First-principles data

compound, symmetry, case, method, remark, result, expt.
B20 ruthenium monosilicide, -, under biaxial strain of -0.75% in the (110) plane, PBE0@PBE, "doubtful: the step to a band edge, which was taken from another method's bands, may not hold here", computed Eg^dir 1.044 eV, unstrained RuSi (P213): band gap 0.31 eV (activated resistivity)
InGa₄P₅, R3m, at a pressure of 0.5 GPa, GGA-PBEsol, -, volume change -0.611 %, -
In₃AlO₆, Cm, -, SevenNet-0 (machine-learned potential), doubtful: it relaxed to a cell whose proportions differ from the given one's by over 8%, formation energy -1.83 eV atom⁻¹, -
HfMoO₅, C2, -, GGA-PBEsol, -, mean atomic volume 12.1 A^3/atom, -
Al₃InAs₄, P4̄3m, -, r2SCAN+D4, without LO-TO splitting, maximum zone-center phonon frequency (no LO-TO splitting) 372 cm⁻¹, -
Sr2TaSnO6, Fm-3m, -, GGA-PBEsol, -, D(E) averaged from about 0.2 eV below to about 0.2 eV above EF 0.199 states/eV per atom, -
rock-salt rubidium chloride, Fm3̄m, at a pressure of 1.5 GPa, r²SCAN, -, length of lattice vector a 6.451 Å; calculated density 2.991 g/cm3; nearest-neighbor distance averaged over all atoms 3.226 Å; minimum first-shell distance around Cl 3.226 Å; largest Cl–ligand distance in the first coordination shell 3.226 Å; volume change -7.082 %, "RbCl (Fm-3m) at ambient pressure: a = 6.581 Å (298 K); RbCl (halite type, Fm-3m) at ambient pressure: density 2.8 g/cm³"
PdNiGe₂, Pmn2₁, -, GGA-PBEsol, doubtful: it includes the strain energy of another functional's geometry, formation energy -0.39 eV atom⁻¹, -
Al₂PSb, R3m, at a pressure of 2 GPa, r²SCAN, -, lowest zone-center optical phonon frequency (negative if imaginary) 77.02 cm⁻¹, -
SiC₃, Pmm2, at a pressure of 4 GPa, LDA, -, D(E) averaged from about 0.2 eV below to about 0.2 eV above EF 0.059 states/eV per atom, -
cubic Laves phase NaAu₂, -, -, LDA (VWN), -, D(E) averaged from about 0.2 eV below to about 0.2 eV above EF 0.233 states/eV per atom, -
CrZr₃N₄, R3̄m, -, MACE-MPA-0 (machine-learned potential), -, C44 123.1 GPa, -
CrAuZn2, P4/mmm, -, GGA-PBE, not the ground state, computed band gap 0.00 eV, -
cubic perovskite lanthanum titanium trioxide, -, -, r²SCAN, -, mean atomic volume 12.2 A^3/atom, volume 12.05 Å³/atom (diffraction)
HfTi2Ta3N6, Pmm2, +1.5% uniaxial strain along [001], GGA-PBE, -, length of lattice vector a 3.082 Å; lattice parameter b 4.370 Å; c lattice constant 9.489 Å; calculated density 11.71 g/cm3; nearest-neighbor distance averaged over all atoms 2.173 Å; minimum first-shell distance around Ti 2.137 Å, -
tetragonal pentamolybdenum trisilicide, I4/mcm, under biaxial strain of -0.5% in the (001) plane, AM05, -, mean atomic volume 14.0 A^3/atom, unstrained Mo5Si3 (I4/mcm): volume 14.17 Å³/atom (diffraction)